DFT results

thallium chloride (Fm-3m), (001) surface, film thickness 16.3 Å
functional: PBEsol
ionization potential (IP): 5.50 eV

GaScN2 (P-4m2), neutral Ga vacancy, 32-atom cell
functional: PBE
net spin magnetization integrated over the cell: 3 μ_B
highest spin magnetic moment among all atomic sites: 0.405 μ_B

Ruddlesden-Popper Ba2ZrO4 (I4/mmm), bismuth incorporated on the zirconium sublattice, 1 of 5 replaced
functional: MACE-MPA-0 (machine-learned potential)
substitutional energy: 7.25 eV

Ga4Se3S (P3m1), neutral selenium monovacancy (site 3 of 3), -2.4% biaxial (0001) strain, 32-atom supercell, elemental reference states
functional: LDA
remark: doubtful: it includes the strain energy of another functional's geometry
ΔEf: 2.65 eV

indium (I4/mmm), (001) surface, film thickness 13.9 Å
functional: PBE+rVV10L
remark: doubtful: it includes the strain energy of another functional's geometry
surface energy γ: 0.53 J m-2
expt.: In (I4/mmm): mean surface energy = 0.674 J/m² (high temperature, near melting point)

InGaSSe, freestanding sheet
functional: PBEsol
lattice parameter along the a axis: 3.792 Å
thickness between the outermost atoms: 4.991 Å

MgZn2O3 (P3m1), nitrogen incorporated on the oxygen sublattice (next to 3 Mg and 1 Zn), with 16.7% nitrogen
functional: r2SCAN
remark: doubtful
highest spin magnetic moment among all atomic sites: 0.668 μ_B

MoTe4Br (P-1), freestanding sheet, 2L
functional: HSE06@PBE
electron affinity (EA): 3.75 eV

VSn2PtS8 (P2), sheet, 1 layer
functional: PBE+D3(BJ)
remark: doubtful: the cell's symmetry or starting geometry may have kept it from a lower structure
cleavage energy: 0.40 J m-2

niobium diselenide, neutral niobium monovacancy in a sheet, Nb-rich limit, 36-atom supercell
functional: PET-MAD-S 1.6 (machine-learned potential)
ΔEf: 3.57 eV

YScAlN3 (P3m1), (11-20) surface, film thickness 6.4 Å
functional: PBE
⟨dNN⟩: 2.008 Å
separation of the film's two opposite outermost atomic planes: 5.319 Å
minimum atomic pair distance r_min: 1.850 Å

antimony telluride (R-3m), freestanding sheet, 3L
functional: PBE+D3(BJ)
electron affinity (EA): 4.29 eV

WMoO6 (Pm)
functional: PBE
remark: doubtful
directionally averaged hole effective mass (harmonic mean): 1.752 m_e

SiGe (Cm), neutral Ge-on-Si antisite (next to 3 Ge and 1 Si), 36-atom cell
functional: PBEsol
avg. 1NN radial relaxation around the defect (+ outward, − inward): 0.038 Å
maximum atomic displacement in the host lattice: 0.041 Å

LaNiBP (P4/nmm), (100) surface, film thickness 12.1 Å
functional: PBEsol
⟨dNN⟩: 2.157 Å
separation of the film's two opposite outermost atomic planes: 10.70 Å
minimum atomic pair distance r_min: 1.882 Å

TiSi2-type titanium digermanide, (001) surface, film thickness 10.9 Å
functional: vdW-DF-cx
average DOS within approximately ±0.2 eV of the Fermi level: 0.723 states/eV per atom

Cu4Cd2Sn2Te7S (Cm)
functional: PBEsol
density ρ: 6.024 g/cc
⟨dNN⟩: 2.527 Å
lattice parameter along the a axis: 12.07 Å
b-axis lattice constant: 8.652 Å
unit cell dimension c: 8.665 Å
conventional-cell β: 90.33 deg

MgSnIBr5, sheet
functional: HSE06
remark: doubtful
ionization potential (IP): 7.63 eV

BiSb3S2Te4 (Cm), neutral tellurium monovacancy (site 4 of 4), supercell size: 30 atoms, reference: pure elements
functional: r2SCAN+D4
remark: doubtful: it includes the strain energy of another functional's geometry
ΔEf: 1.36 eV

HfSSe (P3m1), bismuth incorporated on the selenium sublattice, with 11.1% bismuth
functional: MS2
remark: doubtful
net spin magnetization integrated over the cell: 0.088 μ_B
highest spin magnetic moment among all atomic sites: 0.016 μ_B

cubic perovskite potassium tantalate, titanium incorporated on the tantalum sublattice, 1 of 8 replaced
functional: PBEsol
remark: doubtful
net spin magnetization integrated over the cell: 0.005 μ_B
highest spin magnetic moment among all atomic sites: 0.000 μ_B

beta-yttrium disilicate (C2/m), (110) surface, film thickness 5.4 Å
functional: PBEsol
surface energy γ: 1.14 J m-2

Ti2Co3Al3 (R3m), (11-20) surface, film thickness 6.9 Å
functional: PBEsol
work function Φ: 3.91 eV

Sn4As3 (R-3m), (10-11) surface, film thickness 10.6 Å
functional: PET-MAD-S 1.6 (machine-learned potential)
surface energy γ: 0.55 J m-2

MgZnO2 (P3m1), (11-20) surface, film thickness 9.8 Å
functional: HSE06@PBE
computed direct gap Eg,dir: 3.867 eV
expt.: MgZnO2 (alloy, P63mc): band gap = 4.5 eV (film)

Mo2SeSTe2, freestanding sheet
functional: HSE06
computed electronic band gap: 1.81 eV

rock-salt lithium bromide (Fm-3m)
functional: LDA
cell volume per atom: 18.9 A^3/atom
expt.: volume = 20.81 Å³/atom (diffraction)

hcp copper (P6_3/mmc), (0001) surface, film thickness 16.5 Å
functional: MS2
remark: doubtful: it includes the strain energy of another functional's geometry
surface energy γ: 1.67 J m-2
expt.: Cu (Fm-3m): mean surface energy = 1.67 J/m²

Al4P3As (Amm2)
functional: PBEsol
cell volume per atom: 21.1 A^3/atom

LaBi2GaBr3 (P4/mmm)
functional: r2SCAN
remark: doubtful: the cell and its end members may not have kept one structure
energy relative to the composition-weighted average of La3GaBr3 and Bi3GaBr3 in their Pm-3m forms: -23.94 meV per atom

AlBN2 (Pmc2_1), neutral nitrogen monovacancy (next to 2 Al and 2 B), simulation box of 64 atoms
functional: HSE06@PBE
computed largest energy gap near the Fermi level: 1.983 eV
computed highest occupied to lowest unoccupied eigenvalue gap: 1.176 eV
net spin magnetization integrated over the cell: 1 μ_B
highest spin magnetic moment among all atomic sites: 0.049 μ_B

LaYAl2O6 (R32), neutral aluminum monovacancy, simulation box of 40 atoms
functional: PBE
net spin magnetization integrated over the cell: 2.999 μ_B
highest spin magnetic moment among all atomic sites: 0.363 μ_B